Relaxed structures from a DFT study of interstitial Ti in ZnS (F-43m)

They can include metastable forms and reference structures, such as a clean host or a free molecule. Learned potentials proposed many of the starting structures, and made any amorphous part.

A periodic cell (S27TiZn27, charge -1, atomic moments summing to 0.9 μB), relaxed in r2SCAN:
55
Lattice="-8.0852 0 8.0852 0 8.0852 8.0852 -8.0852 8.0852 0" pbc="T T T"
Zn -2.675 0.058 2.686
S -4.04 4.035 4.046
S -6.734 6.713 4.021
S -9.412 9.443 4.055
Zn -8.091 8.057 5.344
Zn -5.406 0.061 5.412
Zn -5.393 5.391 5.392
Zn -10.777 10.78 5.394
Zn -8.08 13.466 5.425
Zn -10.697 5.596 5.468
Zn -5.565 10.633 5.55
S -6.73 4.019 6.734
S -4.02 6.71 6.736
S -9.426 12.102 6.75
S -9.365 6.763 6.806
S -6.801 9.296 6.819
S -12.118 9.445 6.758
Zn -8.087 0.033 8.085
Zn -8.076 5.325 8.096
Zn -10.83 8.055 8.078
Zn -5.327 8.054 8.105
Zn -13.449 10.789 8.111
Zn -8.083 10.78 8.089
Zn -10.745 13.464 8.103
Zn -5.42 13.463 8.057
S -9.441 4.019 9.438
S -12.152 6.711 9.435
S -6.789 6.767 9.382
S -9.353 9.294 9.367
S -14.822 9.446 9.439
S -4.044 9.449 9.424
S -12.019 12.05 9.41
S -6.746 12.114 9.428
S -9.426 14.853 9.431
Zn -10.616 10.628 10.615
Zn -5.478 5.563 10.709
Zn -10.78 5.391 10.777
Zn -13.472 8.108 10.783
Zn -8.068 8.054 10.841
Zn -16.151 10.791 10.807
Zn -5.395 10.786 10.777
Zn -8.113 13.461 10.759
S -9.439 6.714 12.15
S -6.749 9.448 12.126
S -12.129 9.474 12.126
S -9.449 12.077 12.057
Ti -12.146 12.225 12.113
S -14.857 12.056 12.236
S -12.106 15.008 12.155
Zn -8.115 10.793 13.449
Zn -10.788 8.11 13.47
S -9.439 9.448 14.819
S -12.206 12.081 14.804
S -14.832 14.852 14.826
Zn -10.812 10.795 16.137

A periodic cell (S64TiZn64, charge +4), relaxed in r2SCAN:
129
Lattice="-10.7802 0 10.7802 0 10.7802 10.7802 -10.7802 10.7802 0" pbc="T T T"
Zn -2.694 2.698 0.006
Zn -0.213 0.219 0.215
Zn -5.176 5.18 0.214
Zn -8.084 8.09 0.307
Zn -2.694 0.01 2.696
Zn -5.383 2.698 2.696
Zn -0.005 2.698 2.695
Zn -2.695 5.387 2.695
Zn -8.078 5.384 2.75
Zn -10.789 8.094 2.752
Zn -5.379 8.082 2.751
Zn -8.09 10.794 2.753
S -4.04 4.042 4.043
S -12.128 12.13 4.043
S -6.738 6.74 4.053
S -9.428 9.432 4.053
Zn -5.176 0.217 5.178
Zn -0.213 5.179 5.177
Zn -2.695 2.697 5.385
Zn -8.078 2.756 5.378
Zn -10.77 5.402 5.4
Zn -5.391 5.394 5.392
Zn -13.418 8.095 5.38
Zn -8.083 8.088 5.411
Zn -2.75 8.082 5.38
Zn -10.778 10.781 5.392
Zn -5.397 10.775 5.398
Zn -8.089 13.423 5.382
S -6.739 4.053 6.741
S -9.431 6.738 6.739
S -4.05 6.74 6.74
S -12.117 9.432 6.742
S -6.735 9.435 6.737
S -9.429 12.119 6.741
S -14.814 12.136 6.769
S -12.133 14.816 6.768
Zn -8.085 0.315 8.085
Zn -10.791 2.756 8.091
Zn -5.378 2.756 8.08
Zn -13.42 5.385 8.091
Zn -8.084 5.414 8.086
Zn -2.749 5.385 8.081
Zn -15.862 8.09 8.085
Zn -10.759 8.088 8.087
Zn -5.409 8.087 8.085
Zn -0.306 8.09 8.085
Zn -13.417 10.794 8.08
Zn -8.085 10.763 8.085
Zn -2.752 10.795 8.091
Zn -10.787 13.423 8.081
Zn -5.381 13.423 8.091
Zn -8.085 15.87 8.085
S -9.429 4.053 9.431
S -12.118 6.74 9.432
S -6.735 6.738 9.435
S -9.433 9.435 9.435
S -4.051 9.431 9.43
S -12.126 12.13 9.45
S -6.739 12.119 9.431
S -14.819 14.824 9.45
S -14.782 9.471 9.472
S -17.479 12.17 9.471
S -9.466 14.785 9.47
S -12.166 17.484 9.469
Zn -8.09 2.756 10.792
Zn -10.778 5.394 10.779
Zn -5.398 5.401 10.773
Zn -13.419 8.082 10.79
Zn -8.085 8.087 10.761
Zn -2.751 8.095 10.791
Zn -16.141 10.813 10.81
Zn -10.772 10.774 10.773
Zn -5.391 10.781 10.779
Zn -8.078 13.423 10.789
Zn -13.474 13.479 10.786
Zn -10.807 16.146 10.808
S -12.128 4.042 12.13
S -9.43 6.74 12.12
S -14.814 6.769 12.136
S -12.128 9.449 12.13
S -6.74 9.431 12.118
S -20.181 12.137 12.137
S -14.811 12.14 12.139
S -9.448 12.13 12.128
S -4.04 12.129 12.129
S -17.501 14.824 12.131
S -12.136 14.816 12.137
S -6.765 14.816 12.135
S -14.821 17.503 12.129
S -12.134 20.186 12.136
S -17.479 9.471 12.169
S -9.467 17.483 12.168
Zn -8.089 5.385 13.421
Zn -10.789 8.082 13.42
Zn -5.379 8.095 13.418
Zn -8.078 10.795 13.418
Zn -13.475 10.788 13.475
Zn -16.164 13.479 13.476
Zn -10.785 13.479 13.475
Zn -13.475 16.169 13.476
S -12.135 6.768 14.815
S -14.82 9.449 14.822
S -9.469 9.472 14.783
S -17.501 12.13 14.824
S -12.137 12.14 14.812
S -6.766 12.136 14.816
S -20.183 14.816 14.817
S -14.813 14.816 14.814
S -9.448 14.824 14.821
S -17.481 17.484 14.784
S -12.127 17.503 14.823
S -14.815 20.186 14.817
Zn -8.085 8.09 15.863
Zn -10.809 10.812 16.141
Zn -16.143 16.146 16.143
Zn -13.476 13.479 16.165
S -12.167 9.472 17.481
S -14.823 12.13 17.502
S -9.47 12.17 17.479
S -17.481 14.785 17.483
S -12.129 14.824 17.502
S -14.782 17.483 17.482
S -20.165 17.561 17.564
S -17.559 20.169 17.563
Ti -18.864 18.869 18.865
S -12.135 12.137 20.183
S -14.815 14.816 20.185
S -17.562 17.563 20.167
S -20.167 20.169 20.17

A periodic cell (S64TiZn64, charge +2, atomic moments summing to 1.7 μB), relaxed in r2SCAN:
129
Lattice="-10.7802 0 10.7802 0 10.7802 10.7802 -10.7802 10.7802 0" pbc="T T T"
Zn -0.013 0.017 0.013
Zn -2.686 2.69 0.009
Zn -8.111 8.118 0.008
Zn -2.682 0.018 2.682
Zn -5.38 2.702 2.698
Zn -0.009 2.691 2.687
Zn -8.078 5.398 2.706
Zn -2.698 5.386 2.698
Zn -10.775 8.099 2.697
Zn -5.392 8.088 2.708
Zn -8.093 10.781 2.699
S -4.041 4.044 4.042
S -6.736 6.741 4.047
S -9.432 9.434 4.043
S -12.125 12.13 4.047
Zn -5.355 0.038 5.358
Zn -8.082 2.715 5.393
Zn -2.697 2.702 5.381
Zn -10.768 5.397 5.397
Zn -5.389 5.394 5.389
Zn -13.453 8.124 5.359
Zn -8.084 8.091 5.391
Zn -2.709 8.089 5.392
Zn -10.775 10.782 5.383
Zn -5.393 10.778 5.393
S -6.737 4.05 6.738
S -9.428 6.741 6.739
S -4.047 6.741 6.737
S -12.126 9.431 6.74
S -6.737 9.435 6.738
S -14.826 12.134 6.743
S -9.421 12.138 6.734
S -12.126 14.836 6.731
Zn -10.825 13.439 8.047
Zn -8.121 0.041 8.12
Zn -10.777 2.701 8.096
Zn -5.393 2.715 8.083
Zn -13.453 5.38 8.116
Zn -8.086 5.393 8.086
Zn -2.706 5.398 8.079
Zn -10.765 8.089 8.084
Zn -5.391 8.091 8.085
Zn -0.012 8.12 8.113
Zn -13.432 10.828 8.059
Zn -8.082 10.778 8.082
Zn -2.699 10.781 8.092
Zn -15.993 8.275 8.234
Zn -8.3 16.017 8.296
S -9.434 4.044 9.434
S -12.122 6.747 9.432
S -6.738 6.741 9.429
S -9.431 9.44 9.433
S -4.042 9.434 9.433
S -17.514 12.135 9.429
S -12.124 12.133 9.443
S -6.731 12.139 9.421
S -14.824 14.83 9.432
S -12.128 17.523 9.423
S -14.728 9.532 9.529
S -9.542 14.717 9.544
Zn -8.096 2.701 10.778
Zn -16.144 5.383 10.789
Zn -10.778 5.385 10.778
Zn -5.397 5.398 10.769
Zn -13.435 8.063 10.822
Zn -8.083 8.089 10.766
Zn -2.698 8.098 10.776
Zn -16.2 10.828 10.824
Zn -10.775 10.779 10.776
Zn -5.383 10.781 10.775
Zn -8.045 13.439 10.825
Zn -13.485 13.488 10.772
Zn -10.827 16.211 10.827
S -12.128 4.048 12.129
S -14.827 6.744 12.129
S -9.432 6.747 12.123
S -17.518 9.427 12.126
S -12.128 9.445 12.129
S -6.738 9.43 12.129
S -20.209 12.13 12.131
S -14.816 12.134 12.132
S -9.441 12.133 12.126
S -4.047 12.13 12.126
S -17.525 14.835 12.128
S -12.129 14.812 12.13
S -6.729 14.836 12.126
S -14.831 17.522 12.126
S -9.421 17.523 12.127
S -12.128 20.212 12.128
Zn -10.822 8.064 13.436
Zn -8.056 10.828 13.433
Zn -16.21 13.442 13.435
Zn -13.433 16.21 13.433
Zn -8.118 5.38 13.455
Zn -5.359 8.123 13.458
Zn -13.481 10.781 13.481
Zn -10.771 13.488 13.486
S -9.529 9.533 14.729
S -14.723 14.726 14.723
S -12.13 6.744 14.828
S -14.824 9.439 14.823
S -17.523 12.137 14.835
S -12.133 12.135 14.815
S -6.74 12.133 14.828
S -20.22 14.831 14.816
S -9.43 14.83 14.824
S -12.124 17.522 14.831
S -14.816 20.228 14.819
S -17.512 17.516 14.863
Zn -8.244 8.277 16.005
Zn -15.963 16.041 15.964
Zn -10.792 5.383 16.145
Zn -18.888 13.489 16.149
Zn -10.825 10.828 16.199
Zn -13.435 13.442 16.209
S -12.126 9.428 17.518
S -14.834 12.138 17.524
S -9.429 12.134 17.514
S -12.126 14.834 17.524
S -17.524 14.934 17.522
S -20.157 17.512 17.533
Ti -17.517 17.526 17.517
S -14.857 17.516 17.509
S -17.518 20.19 17.522
Zn -16.149 13.491 18.886
S -12.13 12.129 20.209
S -14.814 14.83 20.22
S -17.531 17.512 20.15
S -20.218 20.228 20.218

A periodic cell (S64TiZn64, atomic moments summing to 1.6 μB), relaxed in r2SCAN:
129
Lattice="-10.7802 0 10.7802 0 10.7802 10.7802 -10.7802 10.7802 0" pbc="T T T"
Zn -2.696 0.002 2.696
Zn -5.383 2.7 2.695
Zn -2.695 5.391 2.697
Zn -5.45 8.034 2.683
Zn -10.782 8.092 2.694
S -4.044 4.049 4.045
S -9.43 9.434 4.038
S -12.128 12.131 4.042
S -6.774 6.716 4.056
Zn -5.386 0.004 5.39
Zn -2.695 2.704 5.385
Zn -5.4 5.387 5.388
Zn -2.69 8.041 5.444
Zn -13.475 8.09 5.391
Zn -8.105 8.083 5.399
Zn -10.778 10.785 5.385
Zn -5.458 10.807 5.449
S -6.758 4.046 6.731
S -9.449 6.726 6.734
S -12.118 9.422 6.722
S -14.842 12.145 6.717
S -9.41 12.128 6.712
S -12.138 14.857 6.713
S -4.074 6.728 6.755
S -6.769 9.422 6.755
Zn -13.496 10.777 8.014
Zn -10.745 13.524 7.997
Zn -10.782 2.698 8.086
Zn -5.419 2.693 8.059
Zn -13.476 5.395 8.089
Zn -8.098 5.394 8.083
Zn -2.696 5.417 8.066
Zn -16.16 8.092 8.086
Zn -10.777 8.082 8.084
Zn -5.412 8.092 8.093
Zn -18.859 10.781 8.083
Zn -8.1 10.778 8.095
Zn -2.698 10.785 8.085
S -12.167 12.207 9.236
S -9.433 4.038 9.436
S -12.125 6.731 9.434
S -6.755 6.737 9.429
S -14.801 9.434 9.425
S -9.421 9.409 9.416
S -4.044 9.432 9.425
S -17.515 12.125 9.436
S -6.712 12.121 9.406
S -9.416 14.831 9.419
S -14.9 14.888 9.388
S -12.13 17.54 9.413
Zn -13.431 13.635 10.552
Zn -7.988 13.524 10.745
Zn -10.742 16.231 10.738
Zn -10.777 0.004 10.778
Zn -13.477 2.699 10.779
Zn -8.082 2.7 10.783
Zn -16.167 5.398 10.778
Zn -10.779 5.391 10.784
Zn -5.428 5.429 10.795
Zn -13.494 8.044 10.785
Zn -18.855 8.093 10.775
Zn -8.094 8.087 10.777
Zn -2.699 8.094 10.777
Zn -16.162 10.765 10.762
Zn -5.387 10.783 10.778
Ti -10.819 10.876 10.852
S -12.129 4.043 12.129
S -14.841 6.725 12.139
S -9.431 6.732 12.133
S -17.514 9.437 12.126
S -6.718 9.414 12.119
S -20.21 12.13 12.127
S -4.04 12.128 12.127
S -17.521 14.83 12.136
S -12.127 14.945 12.097
S -6.709 14.854 12.139
S -14.835 17.533 12.123
S -9.419 17.537 12.125
S -12.126 20.216 12.123
S -12.209 9.31 12.225
S -14.874 12.11 12.175
S -9.192 12.19 12.169
Zn -12.413 12.184 12.284
Zn -10.646 13.498 13.405
Zn -10.78 2.7 13.476
Zn -8.086 5.396 13.479
Zn -10.775 8.038 13.513
Zn -5.388 8.091 13.477
Zn -18.865 10.786 13.476
Zn -7.998 10.764 13.51
Zn -16.183 13.5 13.501
Zn -13.487 16.221 13.478
Zn -8.098 16.166 13.472
Zn -13.613 10.522 13.669
S -12.14 6.722 14.85
S -9.418 9.431 14.818
S -17.524 12.136 14.828
S -6.71 12.144 14.849
S -20.214 14.828 14.825
S -14.811 14.836 14.826
S -9.441 14.834 14.841
S -17.512 17.52 14.821
S -12.127 17.53 14.828
S -14.822 20.214 14.826
S -12.174 12.099 14.886
S -14.967 9.314 14.961
Zn -10.77 5.4 16.172
Zn -10.764 10.766 16.177
Zn -18.859 13.488 16.166
Zn -13.49 13.484 16.201
Zn -8.091 13.471 16.17
Zn -16.168 16.18 16.171
Zn -10.798 16.176 16.175
Zn -18.856 18.871 16.172
S -12.13 9.431 17.52
S -14.837 12.127 17.525
S -9.434 12.123 17.522
S -17.509 14.827 17.513
S -12.133 14.826 17.527
S -20.203 17.524 17.516
S -14.818 17.519 17.518
S -17.506 20.215 17.518
Zn -10.773 8.095 18.856
Zn -16.166 13.484 18.862
Zn -18.853 16.181 18.86
S -12.128 12.128 20.213
S -14.824 14.829 20.215
S -17.507 17.525 20.209
S -20.208 20.215 20.211

A periodic cell (S64TiZn64, charge +1, atomic moments summing to 2.3 μB), relaxed in r2SCAN:
129
Lattice="-10.7802 0 10.7802 0 10.7802 10.7802 -10.7802 10.7802 0" pbc="T T T"
Zn -0.007 0.009 0.006
Zn -2.691 2.692 0.004
Zn -5.382 5.382 0.001
Zn -8.099 8.099 0
Zn -2.689 0.009 2.688
Zn -5.381 2.699 2.696
Zn -0.005 2.692 2.69
Zn -8.083 5.396 2.698
Zn -2.697 5.382 2.696
Zn -10.779 8.096 2.697
Zn -5.394 8.085 2.697
Zn -8.095 10.78 2.697
S -4.046 4.046 4.046
S -6.737 6.737 4.042
S -9.429 9.428 4.047
S -12.127 12.128 4.043
Zn -5.38 0.004 5.38
Zn -8.083 2.701 5.392
Zn -2.696 2.699 5.38
Zn -10.777 5.396 5.392
Zn -5.393 5.395 5.393
Zn -0.001 5.382 5.381
Zn -13.476 8.099 5.377
Zn -8.083 8.084 5.393
Zn -2.698 8.085 5.393
Zn -10.778 10.781 5.381
Zn -5.394 10.78 5.393
S -6.738 4.042 6.737
S -9.433 6.737 6.738
S -4.042 6.737 6.737
S -12.129 9.429 6.732
S -6.738 9.433 6.737
S -14.826 12.129 6.733
S -9.429 12.129 6.733
S -12.129 14.826 6.733
Zn -8.096 0.005 8.095
Zn -10.78 2.699 8.094
Zn -5.393 2.701 8.082
Zn -13.475 5.382 8.093
Zn -8.083 5.395 8.082
Zn -2.699 5.396 8.082
Zn -10.778 8.085 8.081
Zn -5.393 8.084 8.082
Zn -0.001 8.098 8.098
Zn -13.44 10.82 8.058
Zn -8.082 10.78 8.082
Zn -2.698 10.781 8.094
Zn -10.817 13.443 8.059
Zn -16.016 8.245 8.24
Zn -8.244 16.017 8.244
S -9.429 4.046 9.429
S -12.128 6.734 9.429
S -6.738 6.738 9.433
S -9.426 9.425 9.425
S -4.047 9.429 9.429
S -17.523 12.129 9.429
S -12.128 12.127 9.445
S -6.734 12.129 9.429
S -14.829 14.829 9.426
S -12.129 17.523 9.43
S -14.736 9.52 9.52
S -9.521 14.734 9.521
Zn -8.095 2.699 10.779
Zn -10.779 5.382 10.779
Zn -5.393 5.396 10.776
Zn -13.441 8.063 10.815
Zn -8.082 8.085 10.777
Zn -2.697 8.097 10.778
Zn -16.199 10.82 10.816
Zn -10.77 10.772 10.769
Zn -5.382 10.781 10.778
Zn -8.06 13.443 10.816
Zn -13.486 13.487 10.77
Zn -10.818 16.199 10.816
S -12.128 4.042 12.128
S -14.826 6.733 12.127
S -9.429 6.734 12.128
S -17.524 9.429 12.127
S -12.128 9.446 12.127
S -6.733 9.429 12.129
S -20.213 12.128 12.128
S -14.81 12.127 12.128
S -9.446 12.127 12.127
S -4.043 12.128 12.127
S -17.522 14.826 12.126
S -12.128 14.809 12.128
S -6.734 14.826 12.128
S -14.826 17.523 12.127
S -9.43 17.523 12.128
S -12.128 20.213 12.127
Zn -10.816 8.063 13.439
Zn -8.059 10.82 13.439
Zn -16.197 13.442 13.438
Zn -13.439 16.199 13.438
Zn -8.094 5.382 13.474
Zn -5.377 8.098 13.475
Zn -13.487 10.772 13.486
Zn -10.77 13.488 13.485
S -9.52 9.519 14.736
S -14.735 14.734 14.734
S -12.127 6.733 14.826
S -14.83 9.425 14.83
S -17.522 12.128 14.826
S -12.128 12.127 14.81
S -6.733 12.128 14.826
S -20.215 14.822 14.821
S -9.426 14.829 14.829
S -17.513 17.515 14.84
S -12.128 17.522 14.826
S -14.82 20.218 14.82
Zn -8.24 8.244 16.015
Zn -16.012 16.017 16.011
Zn -10.817 10.819 16.197
Zn -13.44 13.443 16.195
Zn -18.876 13.478 16.16
S -12.127 9.429 17.523
S -14.826 12.128 17.522
S -9.43 12.129 17.522
S -17.518 14.843 17.517
S -12.127 14.826 17.521
S -20.195 17.515 17.523
Ti -17.518 17.522 17.517
S -14.841 17.516 17.513
S -17.518 20.197 17.519
Zn -16.161 13.477 18.874
S -12.129 12.128 20.213
S -14.822 14.822 20.214
S -17.523 17.516 20.195
S -20.216 20.217 20.215

A periodic cell (S64TiZn64, charge +3, atomic moments summing to 0.8 μB), relaxed in r2SCAN:
129
Lattice="-10.7802 0 10.7802 0 10.7802 10.7802 -10.7802 10.7802 0" pbc="T T T"
Zn -2.695 2.698 0.007
Zn -0.147 0.154 0.147
Zn -5.243 5.242 0.145
Zn -8.085 8.088 0.238
Zn -2.695 0.01 2.695
Zn -5.383 2.698 2.695
Zn -0.008 2.698 2.695
Zn -8.08 5.389 2.733
Zn -2.695 5.386 2.695
Zn -10.787 8.094 2.738
Zn -5.382 8.083 2.737
Zn -8.089 10.788 2.735
S -4.042 4.043 4.043
S -6.739 6.741 4.048
S -9.43 9.432 4.049
S -12.128 12.129 4.043
Zn -5.243 0.154 5.243
Zn -0.148 5.241 5.243
Zn -2.695 2.698 5.383
Zn -8.079 2.751 5.372
Zn -10.774 5.402 5.395
Zn -5.391 5.395 5.39
Zn -13.431 8.094 5.382
Zn -8.085 8.088 5.404
Zn -2.739 8.083 5.38
Zn -10.78 10.781 5.39
Zn -5.397 10.775 5.395
Zn -8.091 13.428 5.377
S -6.739 4.053 6.739
S -9.433 6.739 6.736
S -4.049 6.741 6.739
S -12.121 9.432 6.74
S -6.737 9.434 6.736
S -9.431 12.12 6.739
S -14.815 12.137 6.762
S -12.134 14.815 6.761
Zn -8.086 0.294 8.084
Zn -10.796 2.751 8.09
Zn -5.375 2.751 8.079
Zn -13.436 5.389 8.089
Zn -8.085 5.411 8.085
Zn -2.735 5.389 8.08
Zn -15.93 8.089 8.085
Zn -10.765 8.088 8.085
Zn -5.405 8.088 8.084
Zn -0.241 8.089 8.085
Zn -13.434 10.788 8.082
Zn -8.085 10.767 8.085
Zn -2.737 10.789 8.088
Zn -10.792 13.428 8.08
Zn -5.378 13.428 8.089
Zn -8.082 15.893 8.088
S -9.431 4.053 9.431
S -12.121 6.741 9.431
S -6.737 6.739 9.433
S -9.434 9.434 9.434
S -4.05 9.432 9.43
S -12.13 12.125 9.447
S -6.739 12.119 9.431
S -14.818 14.829 9.447
S -14.792 9.46 9.464
S -17.482 12.177 9.469
S -9.466 14.778 9.467
S -12.158 17.493 9.462
Zn -8.092 2.751 10.796
Zn -10.78 5.395 10.779
Zn -5.397 5.402 10.774
Zn -13.432 8.083 10.789
Zn -8.086 8.088 10.765
Zn -2.74 8.094 10.788
Zn -16.147 10.807 10.803
Zn -10.774 10.775 10.774
Zn -5.391 10.781 10.779
Zn -8.08 13.428 10.793
Zn -13.475 13.479 10.783
Zn -10.803 16.151 10.802
S -12.128 4.043 12.128
S -9.431 6.741 12.122
S -14.817 6.759 12.133
S -12.129 9.445 12.129
S -6.741 9.432 12.121
S -20.19 12.137 12.136
S -14.814 12.138 12.136
S -9.446 12.125 12.131
S -4.042 12.129 12.127
S -17.504 14.829 12.133
S -12.135 14.817 12.135
S -6.759 14.815 12.134
S -14.822 17.508 12.129
S -12.132 20.194 12.132
S -17.487 9.46 12.157
S -9.462 17.493 12.157
Zn -8.09 5.389 13.436
Zn -10.789 8.083 13.433
Zn -5.383 8.093 13.432
Zn -8.082 10.788 13.434
Zn -13.476 10.786 13.475
Zn -16.168 13.479 13.476
Zn -10.783 13.479 13.474
Zn -13.476 16.171 13.475
S -12.133 6.759 14.817
S -14.822 9.445 14.821
S -9.464 9.461 14.793
S -17.504 12.125 14.819
S -12.137 12.138 14.814
S -6.761 12.136 14.815
S -20.191 14.815 14.816
S -14.816 14.817 14.815
S -9.447 14.83 14.816
S -17.489 17.493 14.794
S -12.128 17.508 14.821
S -14.818 20.194 14.818
Zn -8.086 8.088 15.931
Zn -10.805 10.807 16.146
Zn -16.148 16.151 16.148
Zn -13.476 13.479 16.167
S -12.159 9.461 17.485
S -14.82 12.125 17.503
S -9.47 12.178 17.48
S -17.484 14.778 17.484
S -12.133 14.829 17.503
S -20.2 17.5 17.532
S -14.792 17.493 17.488
S -17.53 20.226 17.532
Ti -18.866 18.867 18.864
S -12.135 12.137 20.189
S -14.816 14.814 20.189
S -17.528 17.502 20.201
S -20.201 20.226 20.198

A periodic cell (S27TiZn27, atomic moments summing to 1.6 μB), relaxed in r2SCAN with forces of up to 0.13 eV/Å left:
55
Lattice="-8.0852 0 8.0852 0 8.0852 8.0852 -8.0852 8.0852 0" pbc="T T T"
Zn -2.686 0.031 2.706
Zn -5.379 2.725 2.7
Zn -5.535 7.959 2.835
S -4.019 4.053 4.051
S -6.788 6.645 4.106
S -9.415 9.443 4.06
Zn -5.375 0.042 5.405
Zn -8.052 2.666 5.417
Zn -5.34 5.391 5.422
Zn -8.074 8.104 5.395
Zn -10.748 10.808 5.408
Zn -5.436 10.794 5.408
S -6.751 4.064 6.726
S -9.366 6.65 6.683
S -6.734 9.419 6.742
S -9.409 12.17 6.73
S -4.026 6.749 6.753
S -12.08 9.449 6.782
Zn -10.643 7.959 7.939
Zn -5.446 2.814 8.024
Zn -8.067 10.799 8.035
Zn -8.06 0.047 8.101
Zn -10.773 2.724 8.096
Zn -13.455 5.429 8.097
Zn -8.056 5.394 8.133
Zn -2.682 5.415 8.085
Zn -5.383 8.095 8.088
S -9.329 9.323 9.251
S -6.72 6.75 9.443
S -4.037 9.446 9.438
S -6.72 12.135 9.418
S -12.163 12.215 9.392
S -9.42 14.861 9.433
S -9.42 4.049 9.457
S -12.1 6.79 9.461
S -14.773 9.453 9.482
Ti -11.865 9.634 9.694
Zn -8.062 13.507 10.711
Zn -10.756 5.423 10.801
Zn -5.393 5.41 10.786
Zn -8.088 8.103 10.755
Zn -16.147 10.808 10.813
Zn -10.457 10.976 11.089
S -9.422 6.775 12.139
S -6.728 9.445 12.12
S -12.128 14.854 12.136
S -12.304 9.324 12.226
S -14.827 12.169 12.152
S -9.24 12.335 12.314
Zn -8.071 5.453 13.488
Zn -10.8 8.108 13.473
Zn -10.844 13.506 13.493
S -9.432 9.448 14.832
S -12.137 12.133 14.834
S -14.795 14.866 14.848

A periodic cell (S27TiZn27, charge +3, atomic moments summing to 0.9 μB), relaxed in r2SCAN:
55
Lattice="-8.0852 0 8.0852 0 8.0852 8.0852 -8.0852 8.0852 0" pbc="T T T"
Zn -5.436 8.107 2.75
Zn -8.071 10.737 2.744
Zn -2.912 5.138 2.867
S -6.766 6.723 4.062
S -9.448 9.396 4.058
S -4.144 3.919 4.164
Zn -5.408 5.445 5.405
Zn -8.063 8.115 5.397
Zn -2.763 8.122 5.424
Zn -10.722 10.754 5.42
Zn -5.408 10.768 5.408
Zn -8.065 13.419 5.414
S -6.665 3.929 6.666
S -12.227 9.487 6.675
S -4.048 6.718 6.754
S -6.751 9.422 6.76
S -9.454 12.127 6.757
S -9.43 6.702 6.885
Zn -7.91 5.185 7.928
Zn -10.972 8.259 7.958
Zn -5.378 8.111 8.057
Zn -2.748 10.735 8.058
Zn -8.061 10.816 8.058
Zn -5.432 13.419 8.072
Zn -10.783 13.485 8.114
Zn -8.111 16.144 8.109
Zn -13.486 10.768 8.17
S -9.449 4.101 9.448
S -6.838 6.711 9.435
S -14.844 9.402 9.446
S -9.448 9.359 9.444
S -12.134 12.123 9.443
S -12.055 6.7 9.465
Ti -9.447 6.711 9.491
S -4.052 9.402 9.45
S -6.76 12.115 9.463
S -9.444 14.806 9.451
Zn -5.403 10.765 10.736
Zn -10.836 10.811 10.836
Zn -13.467 13.428 10.83
Zn -8.113 13.481 10.789
Zn -10.786 16.144 10.785
Zn -7.888 8.325 10.886
S -9.474 6.709 12.005
S -12.149 9.421 12.137
S -14.833 12.102 12.136
S -9.45 12.127 12.143
S -12.133 14.8 12.14
S -6.656 9.489 12.241
Zn -8.17 10.77 13.479
Zn -10.828 13.434 13.485
Zn -13.484 16.075 13.497
S -9.443 9.4 14.835
S -12.145 12.104 14.84
S -14.848 14.793 14.841

A periodic cell (S27TiZn27, charge +4), relaxed in HSE06:
55
Lattice="-8.0852 0 8.0852 0 8.0852 8.0852 -8.0852 8.0852 0" pbc="T T T"
Zn -0.162 0.138 0.141
Zn -2.57 2.545 0.129
Zn -5.406 5.391 0.284
Zn -2.558 0.138 2.539
Zn -0.152 2.543 2.549
Zn -5.392 2.715 2.715
Zn -8.066 5.385 2.718
Zn -2.737 5.366 2.716
Zn -5.41 8.043 2.719
S -4.059 4.03 4.042
S -6.742 6.713 4.043
S -9.44 9.415 4.077
Zn -5.403 0.29 5.382
Zn -8.069 2.715 5.389
Zn -2.736 2.714 5.376
Zn -10.501 5.39 5.379
Zn -5.403 5.376 5.382
Zn -0.308 5.39 5.384
Zn -8.065 8.043 5.377
Zn -2.741 8.044 5.387
Zn -5.406 10.484 5.379
S -6.744 4.03 6.724
S -4.06 6.713 6.723
S -9.417 6.757 6.77
S -12.102 9.443 6.769
S -6.78 9.393 6.763
S -9.467 12.08 6.761
Zn -5.411 2.715 8.049
Zn -8.069 5.366 8.047
Zn -2.738 5.384 8.046
Zn -5.395 8.044 8.044
Zn -10.773 8.095 8.097
Zn -8.11 10.759 8.092
S -9.445 4.063 9.425
S -6.79 6.759 9.397
S -14.795 9.415 9.43
S -9.446 9.429 9.424
S -4.093 9.416 9.421
S -12.11 12.08 9.402
S -6.777 12.081 9.449
S -9.444 14.766 9.426
S -12.101 6.757 9.453
Zn -5.401 5.39 10.478
Zn -8.118 8.099 10.75
Zn -10.779 10.759 10.759
S -9.472 6.759 12.078
S -12.109 9.393 12.088
S -6.787 9.444 12.081
S -9.421 12.081 12.091
S -14.782 12.159 12.174
S -12.187 14.755 12.17
Ti -13.489 13.463 13.467
S -9.449 9.416 14.774
S -12.195 12.162 14.759
S -14.786 14.756 14.768

A periodic cell (S27TiZn27, charge +3, net moment 1 μB), relaxed in HSE06:
55
Lattice="-8.0852 0 8.0852 0 8.0852 8.0852 -8.0852 8.0852 0" pbc="T T T"
Zn -0.119 0.101 0.098
Zn -2.613 2.588 0.085
Zn -5.404 5.385 0.229
Zn -2.6 0.101 2.582
Zn -0.107 2.585 2.594
Zn -5.392 2.711 2.702
Zn -8.078 5.387 2.706
Zn -2.728 5.367 2.705
Zn -5.413 8.049 2.707
S -4.059 4.032 4.038
S -6.747 6.713 4.038
S -9.441 9.417 4.069
Zn -5.403 0.262 5.381
Zn -8.081 2.711 5.39
Zn -2.726 2.712 5.373
Zn -10.552 5.385 5.382
Zn -5.404 5.378 5.381
Zn -0.254 5.387 5.385
Zn -8.076 8.049 5.374
Zn -2.728 8.049 5.389
Zn -5.401 10.514 5.384
S -6.747 4.032 6.726
S -4.058 6.714 6.726
S -9.419 6.749 6.764
S -12.106 9.448 6.765
S -6.778 9.387 6.761
S -9.465 12.088 6.757
Zn -5.413 2.712 8.06
Zn -8.077 5.367 8.059
Zn -2.729 5.386 8.056
Zn -5.393 8.049 8.057
Zn -10.778 8.089 8.092
Zn -8.108 10.761 8.087
S -9.443 4.048 9.426
S -12.109 6.748 9.449
S -6.782 6.749 9.403
S -14.804 9.417 9.429
S -9.446 9.425 9.424
S -4.083 9.417 9.421
S -12.114 12.087 9.406
S -6.775 12.088 9.444
S -9.446 14.783 9.425
Zn -5.399 5.388 10.534
Zn -8.115 8.091 10.754
Zn -10.783 10.76 10.762
S -9.469 6.749 12.085
S -12.111 9.387 12.09
S -6.784 9.448 12.084
S -14.818 12.105 12.138
S -9.425 12.088 12.093
S -12.149 14.804 12.135
Ti -13.49 13.468 13.466
S -9.449 9.417 14.784
S -12.154 12.108 14.799
S -14.823 14.805 14.803
